Simulation summary

compound & symmetry & case & measured & theory & calculated E$_{gap}$ [eV] \\
\hline
Ge$_2$SSe & #6 & - & Ge2SSe (alloy, Pnma): band gap = 1.38 eV (polarised absorption and photoreflectance) & HSE06@PBE & 1.43 \\
ruthenium nickel germanide RuNiGe$_2$ & #123 & (110)-oriented surface, 8.5 Å film & - & revPBE & 0.00 \\